When PbSc3Te6 (space group C2/m) is calculated with DFT-r2SCAN, the formation energy per atom is -1.13 eV atom⁻¹.

When TiBeB (space group P63/mmc) (spin-orbit: if heavy) is calculated with DFT-r2SCAN, the electrical resistivity due to phonon scattering at 300 K in the direction of highest conductivity (r²SCAN plus any spin-orbit coupling correction) is 13.98 μΩ cm, the r2SCAN electrical resistivity anisotropy ratio (max/min, including any SOC correction) is 1.01, the ρph(77 K) from Ziman's formula (r2SCAN, with any SOC correction) is 0.78 μΩ cm, the temperature coefficient of the phonon-limited resistivity at 300 K is 0.478 % per K, the electron transport relaxation time τtr at 300 K (Drude model, r2SCAN, incl. any SOC correction) is 12.1 fs and the unscreened free-carrier plasma energy (r2SCAN meta-GGA, any SOC correction included) is 5.37 eV.

We ran DFT-r2SCAN on CuGaSi2As4 (space group I-42m) and found that its magnetization M is 0.00 μB/atom.

We ran DFT-HSE06 on TmAgTe2 (space group P3m1) (remark: 4f levels left out) and found that its calculated bandgap is 1.73 eV.

When Ba3SrCa3 (space group R3) is calculated with DFT-r2SCAN, the vF (rms) is 1.26 10⁵ m/s, the ωp (E ∥ a) is 0.77 eV, the ωp,b is 0.77 eV and the plasma energy along the c direction is 0.73 eV.

We ran DFT-r2SCAN on Nb2O3N (space group Imm2) and found that its magnetization M is 0.00 μB/atom.

We ran DFT-r2SCAN on Co2PtAl3 (space group P-3m1) and found that its density ρ is 8.65 g/cc, its energy above the lowest-energy combination of other phases is 10 meV/atom, its atomisation energy per atom is 5.04 eV atom⁻¹ and its total DOS at the Fermi energy is 0.22 per eV per atom.

We ran the Bethe-Salpeter equation (on r2SCAN's bands) on Na9RhSi6O18 (space group R3c) and found that its BSE-calculated electron–hole binding energy of the lowest-lying spin-singlet exciton is 3.453 eV, its energy of the first non-dark singlet exciton relative to the lowest singlet is 2801 meV and its singlet–triplet exchange splitting of the lowest exciton is 547.1 meV.

When Sn24O47 (space group Amm2) (nonmagnetic calculation) is calculated with DFT-r2SCAN, the mean atomic volume is 12.3 A^3/atom.

We ran HSE06 with spin-orbit coupling where it matters, averaged at 300 K, over all directions on Li2TiO2 (space group R3m) and found that its average hole effective mass (HSE06) is 0.93 m0.

When Sr2NiIr2 (space group Immm) is calculated with DFT-r2SCAN, the magnetization M is 0.00 μB/atom.

We ran r2SCAN+U on TaVO4 (space group Pmm2) and found that its elastic shear modulus is 97 GPa and its modulus of elasticity in tension is 254 GPa.

When Ni4SiB (space group P21/m) is calculated with DFT-r2SCAN, the magnetization M is 0.00 μB/atom.

When In11S16 (space group P-4m2) is calculated with DFT-r2SCAN, the magnetization M is 0.00 μB/atom.

When Re6OsIr (space group P-6m2) (wavelength: 633, thickness: 10) is calculated with DFT-r2SCAN, the minimum ħω_p over polarizations is 5.19 eV, the ωp,mid/ωp,max (principal values) is 0.66, the reflectivity R(λ = 633 nm) is 51 %, the localized surface plasmon resonance quality factor −ε1/ε2 at 633 nm is 0.00, the CIELAB L* is 76 and the a* is 1.

When RbBaSnNbO6 (space group P4/nmm) is calculated with DFT-r2SCAN, the elastic shear modulus is 106 GPa and the modulus of elasticity in tension is 264 GPa.

When SrCu10O6 (space group Aea2) is calculated with r2SCAN+U, the magnetization M is 0.00 μB/atom.

We ran Boltzmann equation in the hybrid HSE06 on LuCu6Ta7O22 (space group C2) (temperature: 300) and found that its average lattice thermal conductivity at 300 K (HSE06) is 1.27 W/mK, its lattice contribution to the thermal conductivity at 300 K, minimized over direction (Boltzmann equation, HSE06 hybrid functional) is 1.14 W/mK, its κL anisotropy (max/min) at 300 K from the HSE06 phonon BTE is 1.22, its mean relative phonon linewidth at 300 K (HSE06) is 5.3 % and its coherence fraction κC/κL at 300 K (HSE06, BTE) is 56.33 %.

We ran DFT-r2SCAN on the (105) surface of Cu2Be7SnTe10 (space group P-421m) and found that its surface energy per unit area is 0.37 J/m2.

When KLiSn2Te3 (space group P63/mmc) is calculated with r2SCANh, the electronic part of the relative permittivity (εel) is 9.59, the min ω_opt(Γ) is 22 cm^-1 and the top of the phonon spectrum at Γ with the LO–TO correction applied is 379 cm^-1.

We ran Boltzmann equation in r2SCAN+rVV10 on Hg2GaTe3I (space group Cm) (temperature: 300) and found that its mean phonon thermal conductivity κph at 300 K calculated using r2SCAN with van der Waals corrections is 0.63 W/mK, its lowest principal lattice thermal conductivity at 300 K from the phonon Boltzmann equation with r2SCAN force constants is 0.48 W/mK, its ratio of largest to smallest principal lattice thermal conductivity at 300 K from the phonon Boltzmann equation at the r²SCAN level is 1.54, its average frequency-normalised phonon linewidth at 300 K (Boltzmann transport, r2SCAN) is 4.32 % and its ratio of coherence conductivity κc to total lattice thermal conductivity κL at 300 K (BTE with the r2SCAN functional) is 9.70 %.

We ran r2SCAN+DMFT at 600 K with no U on the anions on MnCrVO6 (space group P42nm) (double counting: following, bands: r2scan, kelvin: 600, wavelength: 633) and found that its DMFT-calculated reflectivity R at λ = 633 nm is 30 %, its optical absorption coefficient α at λ = 633 nm (DMFT) is 18.2 per μm, its photon energy at which an insulator's DMFT absorption coefficient reaches 5 μm⁻¹ is 1.3 eV and its solar absorptance αs of the 200 nm insulating film (DMFT) is 72 %.

We ran DFT-r2SCAN on FeHfTe (space group F-43m) and found that its formation energy per atom is -0.34 eV atom⁻¹.

When Cs2ZrO3 (cesium zirconate) (space group Cmcm) (temperature: 300) is calculated with Boltzmann equation in PET-MAD, on a structure that the potential relaxed and DFT didn't, the average κL at 300 K (MLIP, BTE) is 1.63 W/mK, the MLIP-BTE lattice thermal conductivity κL in the best-conducting direction at 300 K is 3.22 W/mK, the lattice thermal conductivity along the least conductive direction at 300 K (BTE, machine-learned potential) is 0.77 W/mK, the ratio of largest to smallest principal lattice thermal conductivity at 300 K from the phonon Boltzmann equation with a machine-learnt potential is 4.17, the average lattice thermal conductivity without isotope scattering at 300 K from the Boltzmann transport equation with a machine-learned interatomic potential is 1.65 W/mK and the average fractional linewidth Γ/ω at T = 300 K from the phonon BTE with an ML potential is 5.24 %.

We ran DFT-r2SCAN on V6CoAl (space group Pm-3) and found that its magnetization M is 0.00 μB/atom.

We ran DFT-r2SCAN on Na6BP(PO4)2 (space group Imm2) and found that its calculated Kane energy at the minimum direct band gap is 2.01 eV.

When Na3AsTe3 (space group P213) is calculated with r2SCAN+rVV10, the density ρ is 4.17 g/cc, the energy above the lowest-energy combination of other phases is 10 meV/atom and the atomisation energy per atom is 2.71 eV atom⁻¹.

When FeAlF6 (space group R-3) is calculated with r2SCAN+U, the elastic shear modulus is 50 GPa and the modulus of elasticity in tension is 102 GPa.

We ran DFT-HSE06 on Ca3Mg2Cu2As4 (space group P-3m1) and found that its calculated direct gap Eg^dir is 1.47 eV.

When SiP2O7 (silicon pyrophosphate) (space group P63/m) is calculated with a calculation of effective masses (r2SCAN on HSE06's structure, without spin-orbit coupling), the energy separation to the next band at the valence band maximum is 0.00 eV.

We ran HSE06+D3 on LiTiO(AsO4) (lithium titanyl arsenate) (space group Cmme) and found that its calculated bandgap is 5.38 eV.

When gamma′-vanadium pentoxide is calculated with r2SCAN+U (remark: without LO-TO splitting), the highest-frequency Γ mode without LO–TO splitting is 1084 cm^-1. In experiments on V2O5 (Pmmn), the highest zone-centre phonon is 992 cm⁻¹ (Raman spectroscopy).